GGA-PBEsol gives MgRuNi2C (P4/mmm, tetragonal) an electronic density of states near the Fermi level (within about 0.2 eV) of 0.289 states/eV per atom, a G_Hill of 107.4 GPa, a VRH-averaged elastic modulus E of 275.4 GPa, an elastic tensor component C11 of 364.3 GPa, an elastic tensor component C12 of 119.9 GPa and an elastic tensor component C13 of 108.6 GPa. OFR2 predicts that YGa (Cmcm, orthorhombic) has an electronic density of states near the Fermi level (within about 0.2 eV) of 0.792 states/eV per atom and a mean carrier speed at the Fermi energy of 2.969 10⁵ m/s. BEEF-vdW predicts that NbPt2Se3Te3 (P3m1, trigonal) has an electronic density of states near the Fermi level (within about 0.2 eV) of 0.376 states/eV per atom. r²SCAN-L gives body-centered cubic ruthenium an electronic density of states near the Fermi level (within about 0.2 eV) of 2.062 states/eV per atom, a mean carrier speed at the Fermi energy of 3.510 10⁵ m/s and an E − E_hcp of 612.2 meV per atom. GGA-PBEsol gives Sc3Ir2Ni (Cmmm, orthorhombic) an electronic density of states near the Fermi level (within about 0.2 eV) of 0.473 states/eV per atom, a G_Hill of 56.21 GPa, a VRH-averaged elastic modulus E of 150.8 GPa, a Drude plasma energy ħω_p averaged over directions of 4.791 eV, a ρ × λ (directional average) of 12.82 10⁻¹⁶ Ω m² and an isotropic Poisson ratio (VRH) of 0.341. LDA predicts that YRh2Sn (I4/mmm, tetragonal) has an electronic density of states near the Fermi level (within about 0.2 eV) of 0.434 states/eV per atom and a mean carrier speed at the Fermi energy of 5.005 10⁵ m/s. HSE gives Sr2Ir3Au (R-3m, rhombohedral) an electronic density of states near the Fermi level (within about 0.2 eV) of 0.657 states/eV per atom. mBEEF gives IrCoSi2 (Pmn2_1, orthorhombic) an electronic density of states near the Fermi level (within about 0.2 eV) of 0.341 states/eV per atom. r²SCAN gives W2Si (I4/mcm, tetragonal) an electronic density of states near the Fermi level (within about 0.2 eV) of 0.562 states/eV per atom, a Drude plasma energy ħω_p averaged over directions of 5.635 eV, a Drude plasma frequency for light polarized in the basal plane of 4.853 eV, a Drude plasma energy ħω_p along the c axis of 6.939 eV, a ρ × λ (directional average) of 9.512 10⁻¹⁶ Ω m² and an in-plane ρ_0 × λ (⊥ c) of 12.69 10⁻¹⁶ Ω m². GGA-PBEsol gives antimony (Sb) (I4/mmm, tetragonal) (remark: doubtful: it relaxed to a cell whose proportions differ from the given one's by over 8%) an electronic density of states near the Fermi level (within about 0.2 eV) of 0.669 states/eV per atom and a mean carrier speed at the Fermi energy of 14.04 10⁵ m/s. r²SCAN+rVV10 predicts that ScRhGe (P-62m) has an electronic density of states near the Fermi level (within about 0.2 eV) of 0.357 states/eV per atom. HSE gives L12 Au3Ni (Pm-3m, cubic) (remark: doubtful) an electronic density of states near the Fermi level (within about 0.2 eV) of 0.364 states/eV per atom and a mean carrier speed at the Fermi energy of 8.563 10⁵ m/s. MVS gives BaIr2Cu (R3m) an electronic density of states near the Fermi level (within about 0.2 eV) of 0.931 states/eV per atom and a mean carrier speed at the Fermi energy of 2.475 10⁵ m/s. optB88-vdW predicts that NiAgIn (F-43m, cubic) has an electronic density of states near the Fermi level (within about 0.2 eV) of 0.535 states/eV per atom and a mean carrier speed at the Fermi energy of 7.142 10⁵ m/s. PBEsol+SOC predicts that ZrTa5Pt2 (P-4m2) (on the lattice of TiTa5Pt2) has an electronic density of states near the Fermi level (within about 0.2 eV) of 0.695 states/eV per atom. LAK gives Ir2PtNiAl2 (P4mm) an electronic density of states near the Fermi level (within about 0.2 eV) of 0.662 states/eV per atom. As measured, unstrained FeAl (Pm-3m) has an ordered moment of 0 μB (for Fe). GGA-PBEsol gives iron monoaluminide (FeAl) (Imma, orthorhombic) (biaxial ε_∥ = +1%, (001) plane) an electronic density of states near the Fermi level (within about 0.2 eV) of 0.799 states/eV per atom, a mean carrier speed at the Fermi energy of 2.953 10⁵ m/s, a spin polarization near the Fermi level of -37.07 %, a maximum atom-resolved spin moment of 1.838 μB, an elastic strain energy of 2.208 meV per atom and an average in-plane stress (tensile positive) of 2.854 GPa. r²SCAN gives Zr2Fe2Al (Immm, orthorhombic) (uniaxially strained by -3% along [100]) an electronic density of states near the Fermi level (within about 0.2 eV) of 0.676 states/eV per atom, an elastic strain energy of 5.772 meV per atom and a uniaxial stress σ (positive in tension) of -3.773 GPa. r²SCAN+rVV10 predicts that MnRh2Ga (Fm-3m, cubic) (+1.5% strain along the [001] axis, no transverse cell relaxation) has an electronic density of states near the Fermi level (within about 0.2 eV) of 0.584 states/eV per atom, a mean carrier speed at the Fermi energy of 3.196 10⁵ m/s, a spin polarization near the Fermi level of 62.40 %, a maximum atom-resolved spin moment of 3.853 μB, an elastic strain energy of 2.663 meV per atom and a uniaxial stress σ (positive in tension) of 4.167 GPa. MS-B86bl gives Y4In3GaSe2 (Pm) (+2.4% uniaxial strain along [010]) an electronic density of states near the Fermi level (within about 0.2 eV) of 0.231 states/eV per atom, an elastic strain energy of 3.635 meV per atom and a uniaxial stress σ (positive in tension) of 2.074 GPa. mBEEF predicts that Fe8Ga (I4/mmm) has an electronic density of states near the Fermi level (within about 0.2 eV) of 0.616 states/eV per atom, a spin polarization near the Fermi level of -41.72 % and a maximum atom-resolved spin moment of 2.650 μB. SCAN+rVV10 predicts that Ga2At3 (I4_1/amd, tetragonal) (biaxial ε_∥ = +1.5%, (110) plane) (remark: doubtful) has an electronic density of states near the Fermi level (within about 0.2 eV) of 0.117 states/eV per atom. vdW-DF gives ScZr2Si (I-4m2, tetragonal) (lattice fixed to that of ScZr2Al) an electronic density of states near the Fermi level (within about 0.2 eV) of 1.121 states/eV per atom and a mean carrier speed at the Fermi energy of 2.542 10⁵ m/s. WC gives LaAu3B (Pm-3m, cubic) an electronic density of states near the Fermi level (within about 0.2 eV) of 0.441 states/eV per atom. r²SCAN gives MgCu5 (Cmmm, orthorhombic) an electronic density of states near the Fermi level (within about 0.2 eV) of 0.296 states/eV per atom. HISS gives Zr6PtAg (Pm-3, cubic) an electronic density of states near the Fermi level (within about 0.2 eV) of 0.472 states/eV per atom. revTPSS predicts that YCo2P2 (I4/mmm, tetragonal) (ε_biax = -2.4% in the (100) plane, all other strains zero) has an electronic density of states near the Fermi level (within about 0.2 eV) of 0.384 states/eV per atom, a spin polarization near the Fermi level of 0.99 % and a maximum atom-resolved spin moment of 0.652 μB. WC predicts that cubic perovskite BaMoO3 (Pm-3m) (+1% uniaxial strain along [001], other dimensions held) has an electronic density of states near the Fermi level (within about 0.2 eV) of 0.375 states/eV per atom, an elastic strain energy of 1.196 meV per atom and a uniaxial stress σ (positive in tension) of 3.034 GPa. SCAN predicts that WTaRuNi (Pmmm) has an electronic density of states near the Fermi level (within about 0.2 eV) of 0.650 states/eV per atom and a mean carrier speed at the Fermi energy of 5.343 10⁵ m/s. HSE predicts that LaCeIr2Ga6 (Amm2) (+1% biaxial strain in the (001) plane) has an electronic density of states near the Fermi level (within about 0.2 eV) of 0.568 states/eV per atom, an elastic strain energy of 1.091 meV per atom and an average in-plane stress (tensile positive) of 0.913 GPa. LDA predicts that BaSrPdAl (R3m) has an electronic density of states near the Fermi level (within about 0.2 eV) of 0.952 states/eV per atom and a mean carrier speed at the Fermi energy of 3.204 10⁵ m/s. r²SCAN gives YHfIr2 (P4/mmm, tetragonal) an electronic density of states near the Fermi level (within about 0.2 eV) of 0.556 states/eV per atom, a mean carrier speed at the Fermi energy of 4.044 10⁵ m/s, a Drude plasma energy ħω_p averaged over directions of 4.560 eV, a Drude plasma frequency for light polarized in the basal plane of 3.693 eV, a Drude plasma energy ħω_p along the c axis of 5.925 eV and a ρ × λ (directional average) of 13.66 10⁻¹⁶ Ω m².